At the r²SCAN level, AlFeCrSb (P21) shows a largest single-site spin moment (m_max) of 2.589 μ_B. According to rev-vdW-DF2, InB3N4 (P-6m2) has a crystal density of 3.487 g/cm3, an avg. NN distance rNN of 1.702 Å, a lattice parameter a of 2.947 Å, a c of 12.87 Å and an avg. NN distance at the In site (3 neighbors) of 1.702 Å. At the GGA-PBE level, Cd3In2GeO8 (Cm) (+1.5% biaxial strain in the (001) plane) shows a mean atomic volume of 14 Å³/atom. According to GFN1-xTB (tight binding), Al2Ga3As4Sb (R3m) (+1.6% (0001) biaxial strain) has a strain energy Es of 4.344 meV/atom and an average in-plane stress (tensile positive) of 1.775 GPa. At the GFN1-xTB (tight binding) level, fluorite-type nickel disilicide (+3% (110) biaxial strain) shows a strain energy Es of 6.865 meV/atom and an average in-plane stress (tensile positive) of 2.368 GPa. According to PBE+rVV10L, L12 Pt3Ni (Pm-3m) ((110) in-plane biaxial strain of -3.6%, no out-of-plane cell relaxation) has a DOS within ~0.4 eV of EF of 1.371 states/eV per atom and a largest single-site spin moment (m_max) of 0.740 μ_B. At the rev-vdW-DF2 level, MgCuO2 (P4mm) (on the lattice of MgSnO2) (remark: doubtful) shows a DOS within ~0.4 eV of EF of 0.335 states/eV per atom. According to PBE0, AlIn2P2As (Cm) (-1% strain applied along the [010] axis) has a calculated smallest valence-to-conduction band gap at the same k-point of 2.448 eV. According to GGA-PBEsol, HfNiSi2 (Pmn21) (+0.5% biaxial strain in the (001) plane) has a lattice parameter a of 3.849 Å, a unit-cell edge length b of 5.644 Å, a c of 5.107 Å, a crystal density of 8.780 g/cm3, an avg. NN distance rNN of 2.443 Å and a smallest first-neighbour distance of nickel of 2.360 Å. At the r2SCAN+D3(BJ) level, AuO2F6 (P-1) (remark: doubtful: two programs disagree under rev-vdW-DF2) shows a unit-cell edge length b of 4.962 Å, a c of 5.074 Å, a smallest first-neighbour distance of oxygen of 1.165 Å and a maximum first-shell bond length around oxygen of 1.165 Å. When AuO2F6 (P-1) is measured, a = 4.933, b = 4.973, c = 5.006 Å (diffraction, on the paper's own axes). According to GGA-PBEsol, ordered Sc0.75Al0.25N (Pm) (lattice fixed to that of In3AlN4) has a θD^el of 578.4 K. At the r²SCAN level, Hf2LaKO6 (P4/mmm) shows a C33 of 381.7 GPa, a C44 of 82.28 GPa, a Poisson's ratio νH in the Hill approximation of 0.266, a polycrystalline P-wave velocity of 6.455 km s⁻¹, a polycrystalline shear wave velocity of 3.644 km s⁻¹ and a θD^el of 504.3 K. At the rVV10 level, WSnS2Se2 (Cm) shows a lattice parameter a of 13.28 Å, a unit-cell edge length b of 3.606 Å, a c of 6.911 Å, a crystal density of 6.023 g/cm3, an avg. NN distance rNN of 2.503 Å and a ∠(a, c) of the conventional cell of 119.1 deg. At the PET-OMat-S (machine-learned potential) level, rutile germania (+1% (001) biaxial strain) shows a mean atomic volume of 10 Å³/atom. As measured, unstrained GeO2 (P42/mnm) has a volume of 9.20 Å³/atom (diffraction). According to PW91, Co2FeMn (P4/mmm) has a magnetic moment of 2.3 μB per atom. According to DFT-LDA, Mn2PBr (P3m1) has a N(EF) of 0.575 states/eV per atom, an avg. Fermi velocity vF of 1.880 10⁵ m/s, a spin polarization near EF of -40.53 % and a largest single-site spin moment (m_max) of 3.521 μ_B. According to GFN1-xTB (tight binding), ordered GaP0.375As0.625 (P2) (uniaxial strain ∥ [100]: -2.25%, transverse dimensions constant) has a strain energy Es of 4.098 meV/atom and an applied uniaxial stress (σ > 0 for tension) of -2.545 GPa. At the HSE06@PBE level, ordered Sn0.5Si0.5O2 (P21) (+1% (010) biaxial strain) shows a calculated smallest valence-to-conduction band gap at the same k-point of 4.362 eV. According to r²SCAN, anatase HfO2 (I41/amd) has a mean atomic volume of 14 Å³/atom. In experiments on HfO2 (P21/c), the volume is 11.53 Å³/atom (diffraction). At the MACE-MPA-0 (machine-learned potential) level, PtSeTe (P3m1) (uniaxial strain ∥ [11-20]: +2.4%, transverse dimensions constant) (remark: doubtful: it relaxed to a cell whose proportions differ from the given one's by over 8%) shows a strain energy Es of 6.082 meV/atom and an applied uniaxial stress (σ > 0 for tension) of 3.334 GPa. According to vdW-DF-cx, ZnCdMg4As4 (Pm) has a hole eff. mass (directional harmonic avg.) of 0.305 mₑ. According to GGA-PBEsol, InAuSe2 (I4/mcm) (remark: doubtful) has a DOS within ~0.2 eV of EF of 0.181 states/eV per atom. At the GGA-PBE level, TiZrSr2O6 (P4/mcc) shows a formation energy per atom of -3.2 eV per atom. At the GGA-PBE level, B3NPAs (P3m1) shows a minimum optical phonon frequency ω_min at the Γ point (imaginary modes negative) of 151.8 cm^-1. At the DFT-LDA level, GeBi2Te4 (R-3m) (+1% (0001) biaxial strain) shows an electron effective mass of 0.12 mₑ. According to GGA-PBEsol, rutile SnO2 (P42/mnm) (-1.2% biaxial strain in the (110) plane) has a calculated Eg of 1.2 eV. As measured, SnO2 (P42/mnm) has a band gap of 3.6 eV (n-type). At the r²SCAN level, Ni6Co3FeMn2 (Pmm2) (remark: doubtful: it includes the strain energy of another functional's geometry) shows a formation energy per atom of -0.1 eV per atom. According to PBE+U, Mn3HoSr2O7 (Pmmm) has a formation energy per atom of -2.7 eV per atom. According to GGA-PBE, titanium(III) oxyfluoride (TiOF) (R-3m) (+1% (0001) biaxial strain) has a DOS within ~0.2 eV of EF of 0.711 states/eV per atom, a spin polarization near EF of 97.72 % and a largest single-site spin moment (m_max) of 0.810 μ_B. At the r²SCAN level, Ge2Si5C5 (Cm) (remark: doubtful: it includes the strain energy of another functional's geometry) shows a formation energy per atom of 0.6 eV per atom. According to GFN1-xTB (tight binding), GaB5N6 (P-62m) (-2.4% biaxial strain in the (11-20) plane) (remark: doubtful: it relaxed to a cell whose proportions differ from the given one's by over 8%) has an electron effective mass of 1.22 mₑ. According to MACE-MPA-0+D3(BJ) (machine-learned potential), Ti2ZrHfO8 (Cmm2) has a mean atomic volume of 12 Å³/atom.